DFT results

Compound	Symmetry	System	Method	Theoretical widest band gap in the vicinity of the Fermi level [eV]	Theoretical gap between the highest occupied and lowest unoccupied levels [eV]	observed
manganese sulfide	I-4m2	neutral interstitial O (Oᵢ), simulation box of 32 atoms	LDA	0.573	0.207	-
PbSnI4	R-3m	-	r2SCAN+rVV10	2.176	2.176	-
monoclinic gallium(III) selenide	-	neutral missing Se atom (V_Se) (site 1 of 3), simulation box of 30 atoms	PBE0@PBE	3.009	3.009	undoped Ga2Se3 (β, Cc): band gap 2.04 eV (77 K, indirect, electroabsorption)
Mg₂ZnO₃	P-3m1	Cd on the Zn site (Cd_Zn), sublattice concentration 1/6	vdW-DF-C09	2.099	2.099	-
demicheleite-(I) (BiSI)	Pnma	-	HSE06@PBE	2.517	2.517	band gap 1.59 eV
BN	-	sheet	LDA	4.567	4.567	-
cesium lithium sulfate	P6₃	-	PBE+D3	5.450	5.450	-
lithium niobate	C2/m	Cd on the Li site (Cd_Li), sublattice concentration 1/6	PBEsol	3.290	0.000	undoped LiNbO3 (R3c): band gap 3.76 eV (powder, diffuse reflectance)
Ga4Se3S	P3m1	Al substituting for Ga (site 1 of 4), 1 in 16	LDA	0.669	0.669	-
2H-silver gallium oxide	-	N on the O site (N_O), N doping level: 6.25%	HSE06+D3(BJ)	1.516	0.000	undoped AgGaO2 (R-3m): optical gap 2.38 eV (optical onset)
tungsten diselenide	P6₃/mmc	neutral native W interstitial (Wᵢ), biaxial ε∥ = -3% on (0001), 24 atoms/cell	PBE+D3(BJ)	0.286	0.000	undoped WSe2 (2H, P63/mmc): band gap 1.2 eV
K₂TaNbO₆	Fm-3m	-	PBEsol	1.764	1.764	KTa0.5Nb0.5O3 (alloy): band gap 3.6 eV